Simulation summary

HfPtS2Se2 (Cm) | optB88-vdW (remark: doubtful: it includes the strain energy of another functional's geometry) | formation energy per atom: -0.94 eV atom⁻¹
In2MgS4 (#166) | HSE06+D3 | calculated lowest direct bandgap: 2.154 eV | shear modulus (VRH average): 16.41 GPa | VRH-averaged elastic modulus E: 41.66 GPa | elastic modulus C11: 87.45 GPa | elastic modulus C12: 33.91 GPa | elastic modulus C13: 9.46 GPa
PdNiCuIn (Pmmm) | HSE06 | incompressibility: 143 GPa
stannite ZnCu2GeSe4, under uniaxial strain of +3% in the [110] direction, other dimensions fixed | GAM | E(ε) − E(0): 4.915 meV per atom | uniaxial tensile stress (negative in compression): 2.307 GPa
MoLaN3 (#40) | DD-r2SCANH | calculated VBM–CBM gap: 1.90 eV
anticotunnite Li2O, -0.75% axial strain in the [001] direction | r2SCAN-L (remark: doubtful: the differences between the cells may be largely numerical noise or rounding) | effective mass of electrons: 0.81 m₀
C9H11ClN2O (P-1), at 0.5 GPa | HSE06+D3 | mean atomic volume: 9.6 A^3/atom [experimental value: C9H11ClN2O (P-1) at ambient pressure: volume 10.41 Å³/atom (293 K, diffraction)]
FeMnNbSc (#131), +4.5% equibiaxial strain in (001) | MS-PBEl | average DOS within approximately ±0.2 eV of the Fermi level: 0.581 states/eV per atom | spin polarization around the Fermi energy: -61.62 % | largest atomic spin magnetic moment: 1.247 μB | E(ε) − E(0): 42.25 meV per atom | mean in-plane stress σ_∥ (positive = tensile): 10.15 GPa
In4GeSb2Te (#121) | PET-OMAD-S+D3(BJ) (machine-learned potential) | incompressibility: 46 GPa
TiZr2S2Se4 (#156) | rev-vdW-DF2 | average DOS within approximately ±0.2 eV of the Fermi level: 0.163 states/eV per atom
Pd2Ge (#129) | MS2 | mean atomic volume: 15.2 A^3/atom
NiYb2BaO5 (#71) | PBEsol (remark: doubtful) | mean atomic volume: 12.7 A^3/atom [experimental value: volume 13.11 Å³/atom (diffraction)]
AlTaSi (#151) | HSE06 | calculated VBM–CBM gap: 0.00 eV
CH4N2Te (#14) | r2SCAN+D3(BJ) | mean atomic volume: 14.3 A^3/atom
Bi2SrO4 (#12), biaxially strained by -3% in the (100) plane, cell otherwise fixed | r2SCAN+D3(BJ) | effective mass of electrons: 0.49 m₀
HgPb4Te5 (#139) | PET-MAD-S 1.6 (machine-learned potential) (remark: without LO-TO splitting) | top zone-centre optical mode: 114 cm-1